Computed values

Experimentally, unstrained Al (Fm-3m) has an electron–phonon coupling constant of 0.38 (by McMillan's formula). Calculations on Al (space group Fm-3m) (+1% uniaxial strain along [110], other dimensions held) with DFT-PBEsol yield a λ of 0.422 and an electron MFP at room temperature of 22.16 nm.
In experiments on AuGa2 (Fm-3m), the electron–phonon coupling constant is 0.442 (fluorite, single crystal, by McMillan's formula, from measured Tc, assuming mu* = 0.1). With DFT-r2SCAN, we obtain for cubic AuGa2 (space group #225) a λ of 0.568 and an electron MFP at room temperature of 11.04 nm.
In the lab, PdTe (P63/mmc) shows an electron–phonon coupling constant of 0.7 (polycrystal, by McMillan's formula, McMillan formula from Tc and a Debye temperature of 200 K). With DFT-PBEsol, we obtain for kotulskite (PdTe) (remark: doubtful) a λ of 0.636.
Experiment gives TaC (Fm-3m) at ambient pressure an electron–phonon coupling constant of 0.62. Calculations on B1 TaC (P = 16 GPa) with DFT-PBEsol yield a λ of 0.670 and an electron MFP at room temperature of 5.799 nm.